DFT results

compound	symmetry	case	observed	method	remark	result
perovskite CuSeO3	Pnma	tellurium-on-selenium substitution, Te doping level: 25%	undoped CuSeO3 (phase not stated): band gap 3.9 eV	mTASK	-	calculated largest eigenvalue gap in the neighborhood of the Fermi level 2.751 eV; calculated energy gap between occupied and unoccupied states 1.291 eV
Mo7CrN8	P3m1	F substituting for N (site 4 of 4), 12.5% F	-	r2SCAN-L	-	DOS within ~0.4 eV of EF 0.462 states/eV per atom
Ni4Zn	I4/m	(110) slab, 3.9 Å thin film	-	DFT-r2SCAN	-	surface energy per unit area 2.6 J/m²
MgAuF5	P-1	indium-on-magnesium substitution, 1 out of 4	-	PBEsol+U	-	net magnetic moment of the simulation cell (spin only) 1 μ_B; highest spin magnetic moment among all atomic sites 0.558 μ_B
MnAu2Zn	Fm-3m	(110) slab, 8.9 Å thin film	-	DFT-r2SCAN	-	surface energy per unit area 1.0 J/m²
Y2AuCu4Ga3	P-4m2	neutral missing gallium atom (5-fold site), 30-atom supercell	-	DFT-r2SCAN	-	DOS within ~0.4 eV of EF 0.502 states/eV per atom
RaMnN3	Cmcm	neutral Ra vacancy, 30-atom cell, from the pure elements	-	DFT-r2SCAN	doubtful: it includes the strain energy of another functional's geometry	E_f 3.5 eV
BaLaZnNbO6	P1	-	-	DD-RSH-CAM+SOC	-	calculated largest eigenvalue gap in the neighborhood of the Fermi level 6.227 eV; calculated energy gap between occupied and unoccupied states 6.227 eV
Zr5Si3N	P63/mcm	Nb substituting for Zr (8-fold site), 1 in 20	-	r2SCAN+D3(BJ)	-	DOS within ~0.4 eV of EF 0.366 states/eV per atom
TiNiCu2	-	film with its surfaces parallel to the (010) planes, thickness: approx. 8 Å, indexing: ordered cell, substitution: Co for outermost Cu	-	DFT-r2SCAN	doubtful	DOS within ~0.2 eV of EF 0.642 states/eV per atom; spin polarisation in the vicinity of the Fermi level -13.26 %; highest spin magnetic moment among all atomic sites 1.482 μ_B
MnS2	R-3m	two-dimensional crystal, thickness of 2 layers	-	DFT-HSE06	doubtful	conduction band minimum below the vacuum level 5.5 eV
Hf2SnSe6	-	sheet	-	r2SCAN+rVV10	doubtful	calculated largest eigenvalue gap in the neighborhood of the Fermi level 0.646 eV
Hg3Zn2Te5	I-4m2	(100) slab, 6.7 Å thin film	-	DFT-r2SCAN	-	calculated Eg^dir 1.212 eV
CuGeSiP3	Cm	-	-	PET-OMAD-S (machine-learned potential)	-	volume per atom 18 Å3/atom
perovskite YTiO3	Pnma	silicon-on-oxygen substitution (4-fold site), 1 out of 24	-	DFT-PBEsol	doubtful	substitution energy E_sub 8.0 eV
AgAl7	R-3m	(11-20) slab, 4.3 Å thin film	-	DFT-PBEsol	-	electron work function 4.3 eV
GdWO4Cl	C2/m	selenium-on-chlorine substitution, 1 out of 4	-	DFT-PBEsol	-	lattice constant a 10.56 Å; unit-cell parameter b 7.317 Å; unit-cell edge length c 6.802 Å; doped-site bond distance d_avg, averaged over the 2 nearest neighbours 2.876 Å; ΔV/V (per-atom volumes) 1.178 %
La6PtSe3S2	P-1	neutral missing lanthanum atom (next to 2 Pt, 1 S and 3 Se), pure-element reservoirs, 36-atom supercell	-	SevenNet-0 (machine-learned potential)	-	E_f 2.7 eV
Zr4InGe	P4/mcc	neutral In-on-Zr antisite, 24-atom cell, from the pure elements	-	DFT-HSE06	doubtful: it includes the strain energy of another functional's geometry	E_f 0.9 eV
AlBrI2	Cm	neutral missing iodine atom (2-fold site), 36-atom supercell	-	rVV10	-	net magnetic moment of the simulation cell (spin only) 1 μ_B; highest spin magnetic moment among all atomic sites 0.119 μ_B
CaIrGaAl	R3m	-	-	r2SCAN+SOC	-	DOS within ~0.4 eV of EF 0.385 states/eV per atom
Heusler NbCo2Al	Fm-3m	-	ordered moment 0.67 μB (for Co)	DFT-HSE06	-	DOS within ~0.4 eV of EF 0.275 states/eV per atom; spin polarisation in the vicinity of the Fermi level 7.43 %; highest spin magnetic moment among all atomic sites 1.396 μ_B
CuGeAsS	R3m	phosphorus-on-arsenic substitution, P doping level: 12.5%	-	DFT (LDA)	-	DOS within ~0.4 eV of EF 0.109 states/eV per atom
Au4In5Sn3	I-42m	-	-	MACE-MPA-0 (machine-learned potential)	-	formation enthalpy -0.2 eV per atom
Ba3CaTe4	Cmmm	antimony-on-tellurium substitution (next to 5 Ba and 1 Ca), 1 out of 16	-	DFT-r2SCAN	doubtful	highest spin magnetic moment among all atomic sites 0.545 μ_B
ErPd2Si2	I4/mmm	-	-	DFT-r2SCAN	-	formation enthalpy -1.0 eV per atom
TiMo2Se6	P3m1	neutral missing molybdenum atom (site 1 of 2), pure-element reservoirs, 36-atom supercell	-	DFT-r2SCAN	doubtful: it includes the strain energy of another functional's geometry	E_f 5.5 eV
Ba6SSe5	C2/m	-	-	DFT-HSE06	-	calculated largest eigenvalue gap in the neighborhood of the Fermi level 2.855 eV; calculated energy gap between occupied and unoccupied states 2.855 eV
Ti3Cu2Al	P4/mmm	neutral titanium-on-aluminum antisite defect, 24-atom supercell	-	TPSS	-	DOS within ~0.4 eV of EF 1.151 states/eV per atom
InMnF3	C2/m	-	-	DFT-PBEsol	not the ground state; doubtful: it relaxed to a cell whose proportions differ from the given one's by over 8%	formation enthalpy -1.9 eV per atom
Ti6Ga2C	Fm-3m	-	-	DFT-r2SCAN	-	DOS within ~0.2 eV of EF 0.996 states/eV per atom; spin polarisation in the vicinity of the Fermi level -34.84 %; highest spin magnetic moment among all atomic sites 0.320 μ_B
MgHg2MnTe4	P-4m2	-	-	DFT-HSE06	-	calculated Eg 1.0 eV